At the PBE level, the (010) surface of Na2Te in Pnma (9.6 Å film) shows a calculated minimum direct band gap of 1.638 eV.
According to HSE06@PBE, the (010) surface of Ga3AlP2As2 in Cm (3.9 Å film) has a calculated minimum direct band gap of 2.675 eV.
At the PW91 level, Pb3SSeTe in P3m1 shows a calculated minimum direct band gap of 0.418 eV.
At the HSE06@PBE level, the (100) facet of Na2CdSnTe4 in I-42m (d_slab = 8.2 Å) shows a calculated minimum direct band gap of 1.753 eV.
At the r2SCAN level, the (100) surface of TiSiO4 in Cmmm (12.6 Å film) shows a calculated minimum direct band gap of 1.626 eV.
According to LDA, a sheet of In4Te2SeS in Cm (1 layer thick) has a calculated minimum direct band gap of 0.954 eV.
At the HSE06@PBE level, the (0001) surface of alpha-Ga2O3 in R-3c (13.4 Å film) shows a calculated minimum direct band gap of 4.565 eV. In experiments on bulk Ga2O3 (α (corundum), R-3c), the smallest direct gap is 5.3 eV.
According to HSE06, the (010) facet of Hg2ZnTe3 in Imm2 (d_slab = 13.3 Å) has a calculated minimum direct band gap of 1.338 eV.
At the r2SCAN level, the (11-20) facet of Ge2Sn in P-3m1 (H-terminated 6.3 Å slab) shows a calculated minimum direct band gap of 1.682 eV.
According to HSE06, a sheet of Bi2Sb2S3Te3 in Cm (2 layers) has a calculated minimum direct band gap of 0.806 eV.
According to HSE06@PBE, SiO2 in C2221 has a calculated minimum direct band gap of 7.516 eV. Experiment gives SiO2 (P42/mnm) an optical gap of 8.75 eV (single crystal, 290 K, optical absorption threshold).
At the HSE06@PBE level, the (111) facet of vacancy-ordered double perovskite Cs2TeCl6 (d_slab = 18.1 Å) shows a calculated minimum direct band gap of 3.553 eV.
At the LDA level, Ti2CO2 in I-4m2 shows a calculated minimum direct band gap of 0.787 eV.
According to LDA, SbBr3 in C2/m has a calculated minimum direct band gap of 2.072 eV.
According to HSE06@PBE, a sheet of BiSb5Se3Te6 in Cm (2-layer-thick film) has a calculated minimum direct band gap of 0.783 eV.
According to PBE+D3(BJ), WO2 in R3m has a calculated minimum direct band gap of 1.508 eV.